Computed values

DFT (r2SCAN) gives Y2S3 [Pnma] a bulk modulus B0 of 83 GPa.
DFT (r2SCAN) gives silver metaniobate [Pmc21] a bulk modulus B0 of 136 GPa.
DFT (r2SCAN) predicts that Ag2Be6ScAlO10 [P-3m1] has a bulk modulus B0 of 187 GPa.
DFT (r2SCAN) predicts that Fe3Co3Ni2 [P4mm] has a bulk modulus B0 of 201 GPa.
DFT (r2SCAN) gives YRuGeH [P4/nmm] a bulk modulus B0 of 106 GPa.
DFT (r2SCAN) gives BaLa2Nb2WO12 [C2/c] a bulk modulus B0 of 96 GPa.
r2SCAN+U gives MnMo2O4 [Fd-3m] a bulk modulus B0 of 156 GPa.
DFT (r2SCAN) gives zinc orthosilicate [I-42m] a bulk modulus B0 of 113 GPa.
DFT (r2SCAN) gives pyrite-type CdS2 [Pa-3] a bulk modulus B0 of 67 GPa.
DFT (r2SCAN) predicts that HfSn2O6 [P42/mnm] has a bulk modulus B0 of 214 GPa.
r2SCAN+U gives KGaV2O7 [P21] a bulk modulus B0 of 23 GPa.
DFT (r2SCAN) gives fluorite-type mercury difluoride a bulk modulus B0 of 105 GPa. As measured, it has a bulk modulus of 94.4 GPa (powder, high-pressure X-ray diffraction).
r2SCAN+rVV10 gives NaGeTe2 [P2/c] a bulk modulus B0 of 22 GPa.
DFT (r2SCAN) gives SnAs2 [Pnma] a bulk modulus B0 of 30 GPa.
DFT (r2SCAN) predicts that Ta3Os [P4/mmm] has a bulk modulus B0 of 255 GPa.
DFT (r2SCAN) predicts that LaIr3SiB [P-6m2] has a bulk modulus B0 of 225 GPa.
DFT (r2SCAN) predicts that nickel monogermanide [P6/mmm] has a bulk modulus B0 of 152 GPa.
r2SCAN+rVV10 gives TlNbI2Br4 [P1] a bulk modulus B0 of 12 GPa.
r2SCAN+rVV10 predicts that wurtzite InN [P63mc] has a bulk modulus B0 of 144 GPa. When InN (P63mc) is measured, the bulk modulus is 139 GPa (wurtzite, X-ray).
DFT (r2SCAN) predicts that hexagonal tantalum heminitride [P-31m] has a bulk modulus B0 of 302 GPa. In the lab, Ta2N (phase not stated) shows a bulk modulus of 360 GPa.
DFT (r2SCAN) gives Li2Ba4SrGa2P4H2S2 [P21/c] a bulk modulus B0 of 45 GPa.
DFT (r2SCAN) predicts that Tm4B6O15 [C2/c] has a bulk modulus B0 of 174 GPa.
r2SCAN+rVV10 gives Sc5AsTe5 [C2/m] a bulk modulus B0 of 61 GPa.
DFT-PBEsol gives Ru6Ag6ZnAlGe2Si2 [P4mm] a bulk modulus B0 of 175 GPa.